Simulation summary

- tetragonal ZnCdGeSe₄ (space group I4̄, #82): HSE06 hybrid DFT calculated band-gap energy 2.50 eV
- rhombohedral Pb₃MgSe₂Te₂ (space group R3m, #160), same cell size and shape as Pb₃CdSe₂Te₂: HSE06 hybrid DFT calculated band-gap energy 1.05 eV
- tetragonal KSrTi₂O₆ (space group P4/mmm, #123): OFR2 calculated band-gap energy 0.00 eV
- cubic magnesium orthogermanate (space group Fd3̄m, #227): r2SCAN meta-GGA length of lattice vector a 8.242 Å, crystal density 4.396 g/cm^3, ⟨d_NN⟩ 1.864 Å, minimum Mg–neighbor distance d_min 2.060 Å [lab value: a = 8.246 Å (diffraction), density = 4.38 g/cm³ (spinel)]